When B-type Sc2O3 (space group C2/m, no. 12) is calculated with r²SCAN, the volume is 11 Å³/atom. In experiments on Sc2O3 (Ia-3), the volume is 11.92 Å³/atom (diffraction).
When Mo2WO6 (space group Pbcn, no. 60) is calculated with r²SCAN+U, the calculated Kane energy of the transition across the least direct gap is 0.06 eV, the calculated height of the onset of absorption above the band gap is 0.14 eV, the birefringence at 589 nm is 0.115 and the refractive index at 589 nm is 3.31.
We ran r²SCAN+U on Nb2Ta2Cu2O11 (space group C2/c, no. 15) (temperature: 300) and found that its mean lattice thermal conductivity with one isotope of each element at 300 K by the Boltzmann equation in r2SCAN+U is 2.56 W/(m K), its share of the heat-carrying phonons' scattering that is by four-phonon collisions at 300 K by the Boltzmann equation in r2SCAN+U is 10.8 % and its free path beyond which half of the heat is carried at 300 K by the Boltzmann equation in r2SCAN+U is 6.7 nm.
When the (110) Sn2PdO6 surface (space group P42/mnm, no. 136) is calculated with r²SCAN, the surface energy is 1.3 J/m2.
We ran Boltzmann equation in PET-MAD, on a structure that the potential relaxed and DFT didn't on TaAlSrBaO6 (space group F-43m, no. 216) (temperature: 300) and found that its share of the lattice thermal conductivity that is tunnelling between modes at 300 K by the Boltzmann equation in a learned potential is 5.03 %, its share of the heat-carrying phonons' scattering that is by four-phonon collisions at 300 K by the Boltzmann equation in a learned potential is 4.9 %, its free path beyond which half of the heat is carried at 300 K by the Boltzmann equation in a learned potential is 24.5 nm, its lattice thermal conductivity along a at 300 K by the Boltzmann equation in a learned potential is 7.85 W/(m K), its lattice thermal conductivity along b at 300 K by the Boltzmann equation in a learned potential is 7.85 W/(m K) and its lattice thermal conductivity along c at 300 K by the Boltzmann equation in a learned potential is 7.85 W/(m K).
When LiVO2 (space group I41/amd) is calculated with r²SCAN, the volume is 8 Å³/atom.
We ran r²SCAN+rVV10 on the (001) GaLiGe2Si5As2 surface (space group P1, no. 1) (remark: may be polar) and found that its surface energy is 0.8 J/m2.
We ran r²SCAN on GdCo2 (space group Fd-3m) and found that its net moment is 1.7 μB/atom. When it is measured, the saturation moment per atom is 1.65 μB (Laves phase, crystalline, extrapolated to 0 K).